Formula, Space group, System, Functional, Remark, Result, observed
GaB3N2As2, Pmm2, -, rev-vdW-DF2, doubtful: the gap is so narrow that the bands may be inverted, effective mass of electrons 0.46 mₑ, -
rhombohedral LiAlSn2O6, No. 146, +1.2% (0001) biaxial strain, HSE06@PBE, -, calculated bandgap energy 4.0 eV, -
tetragonal RbAgO, No. 139, -0.5% (100) biaxial strain, r2SCAN meta-GGA, doubtful, direction-averaged hole mass mh (harmonic mean) 4.032 mₑ, -
2H-SiC, P63mc, -, HSE06@PBE, -, calculated bandgap energy 3.2 eV, band gap = 3.2 eV (2H)
R8 Ge, R-3, -, Tersoff (force field), doubtful: this method may have relaxed the cell to another structure than the given one, volume 21 Å^3/atom, "Ge (Fd-3m): volume = 22.64 Å³/atom (298 K, diffraction)"
rhombohedral yttrium monoaluminate, No. 155, -, MACE-MPA-0 (machine-learned potential), -, volume 12 Å^3/atom, YAlO3 (P63/mmc): volume = 12.34 Å³/atom (diffraction)
cubic MoNiSi, No. 216, -, DFT (PBEsol), -, net spin moment 0.4 μB per atom, -
Pb2ZrTiO6, P4/mmm, -, r2SCAN meta-GGA, without LO-TO splitting, highest-frequency Γ mode without LO–TO splitting 744 cm^-1, -
rhombohedral ordered ZnSn0.5Si0.5O3, No. 146, +1% (11-20) biaxial strain, r2SCAN meta-GGA, -, strain-induced change in total energy 2.139 meV/atom; average in-plane stress (tensile positive) 3.717 GPa, -
monoclinic ordered GeS0.25Se0.75, No. 6, -, GW (G0W0@PBEsol), -, calculated bandgap energy 1.0 eV, "GeS0.25Se0.75 (alloy, Pnma): band gap = 1.27 eV (nanostructure, diffuse reflectance)"
zinc monoxide, -, -, DFT (PBE), -, volume 12 Å^3/atom, "volume = 11.90 Å³/atom (293 K, diffraction)"
trigonal Ag3IBr2, No. 164, -, DFT (PBE), -, effective mass of electrons 0.18 mₑ, -
tetragonal ordered Ba0.5Ca0.5TiO3, No. 123, +4.5% (110) biaxial strain, rigid-ion Morse (force field), -, strain-induced change in total energy 48.63 meV/atom; average in-plane stress (tensile positive) 13.27 GPa, -
Ge6TeS2Se3, Cm, -, DFT (PBE), -, density 4.626 g cm⁻³; average nearest-neighbor distance ⟨dNN⟩ 2.568 Å; cell length a 17.79 Å; unit cell dimension b 3.816 Å; unit cell dimension c 10.56 Å; interaxial angle β in the conventional cell 120.0 deg, -
rhombohedral SrCdF4, No. 166, at 4 GPa, MACE-MPA-0 (machine-learned potential), -, volume 15 Å^3/atom, -
BaTiO3, Pm-3m, on the lattice of PbTiO3, DFT (PBE), doubtful, direction-averaged hole mass mh (harmonic mean) 1.174 mₑ, -
monoclinic YSc6N7, No. 12, "biaxially strained by +2% in the (010) plane, cell otherwise fixed", DFT (PBEsol), -, strain-induced change in total energy 13.77 meV/atom; average in-plane stress (tensile positive) 9.325 GPa, -
tetragonal ordered Sc0.4In0.4Al0.2N, No. 107, uniaxial strain ε = +0.8% along [001], DFT (PBE), -, volume 12 Å^3/atom, -
Pb2SSe, P3m1, -, DFT (PBEsol), doubtful, average high-frequency dielectric constant 10.99; polarization-averaged long-wavelength refractive index 3.315, -
tetragonal ordered LiTa0.5Nb0.5O3, No. 83, -, DFT (PBE), doubtful, direction-averaged hole mass mh (harmonic mean) 1.796 mₑ, -
TaVS5, Pm, at 10 GPa, DFT (PBEsol), doubtful, smallest first-neighbour distance of sulfur 2.166 Å, -
tetragonal In3O4I, No. 123, -, DFT (PBEsol), -, enthalpy of formation -1.2 eV per atom, -
cubic monostrontium ruthenate, No. 221, -, MACE-MPA-0 (machine-learned potential), -, energy difference ΔE with respect to the I4/mcm phase 29.07 meV/atom, -
tetragonal Ba2SrHf3O9, No. 99, in the unit cell of Ba2SrTi3O9, DFT (PBE), -, average nearest-neighbor distance ⟨dNN⟩ 2.164 Å; mean radius of the first coordination shell around the hafnium site 2.002 Å, -
Ta3Co8Al, C2/m, -, EAM (force field), -, compression modulus 207 GPa, -
cubic CsRbAgAsCl6, No. 216, -, DFT (PBEsol), -, effective mass of electrons 0.33 mₑ, -
trigonal CTa2, No. 164, in the unit cell of CV2, DFT (PBEsol), -, density of states N(E) averaged over approximately EF ± 0.2 eV 0.373 states/eV per atom; average vF 5.201 10⁵ m/s, -
Sc2InN3, P-3m1, at 1.5 GPa, DFT (PBE), -, volume change -0.789 %, -
tetragonal La2ScRuO6, No. 123, -, DFT (PBE), -, density of states N(E) averaged over approximately EF ± 0.2 eV 0.285 states/eV per atom; spin polarisation in the vicinity of the Fermi level -42.09 %; maximum site-projected spin moment 0.705 Bohr magnetons, -
monoclinic Mn2Ni4ZnGe, No. 12, "under uniaxial strain of +2.4% in the [001] direction, other dimensions fixed", DFT-LDA, -, net spin moment 1.0 μB per atom, -
tetragonal ordered SrSn0.5Ge0.5F4, No. 99, -, r²SCAN+SOC, doubtful: the result may have an error that comes from the set-up or the analysis, effective mass of electrons 0.74 mₑ, -
hexagonal Be2YN2Cl, No. 187, -1.6% (0001) biaxial strain, DFT (PBEsol), doubtful, direction-averaged hole mass mh (harmonic mean) 1.042 mₑ, -